[LDA] MgSn2O3, sheet, +4% uniaxial strain along a shortest lattice vector: effective mass of electrons = 0.87 m₀
[PBEsol] magnesium metavanadate [C2/m], under 4 GPa: min. optical phonon freq. at Γ (imag. as negative) = 177.6 cm⁻¹, average high-frequency dielectric constant = 5.677, directionally averaged long-wavelength refractive index = 2.383
[PBEsol] perovskite KNiF3 [Pm-3m] (remark: doubtful; without LO-TO splitting): highest Γ-point phonon frequency = 463 cm⁻¹; vs experiment: highest zone-centre phonon 448 cm⁻¹ (at room temperature, by infrared reflectivity)
[LDA (VWN)] hexagonal boron nitride: calculated minimum direct energy gap = 3.396 eV; vs experiment: BN (hexagonal (layered), P63/mmc): smallest direct gap 6.42 eV (film, 300 K, photocurrent excitation spectroscopy)
[LDA] SnCdO2 [P4mm], under 4 GPa (remark: doubtful: it relaxed to a cell whose proportions differ from the given one's by over 8%): calculated minimum direct energy gap = 0.949 eV
[PBEsol] Al2PBi [R3m]: volume = 26.3 Å³/atom
[PBE] TiSO5 [Pnma]: maximum distance from S to its first-shell neighbors = 1.489 Å
[PBE] LiIn [R-3m]: calculated E_g = 0.00 eV
[PBE+D3(BJ)] HfSSe [P3m1], (0001) biaxial strain, ε = +1.5% (remark: without LO-TO splitting): highest Γ-point phonon frequency = 295 cm⁻¹
[PBEsol] SrPbZr2O6 [P4/mmm]: volume = 14.1 Å³/atom
[GFN1-xTB (tight binding)] GeSi11 [Cm]: v_L (polycrystal) = 7.777 km s⁻¹, transverse elastic wave velocity in the polycrystal = 4.379 km s⁻¹, elastic Debye temperature θ_D = 516.3 K
[PET-OMat-S (machine-learned potential)] NiCuGe2 [Pnnm] (remark: without LO-TO splitting): highest Γ-point phonon frequency = 299 cm⁻¹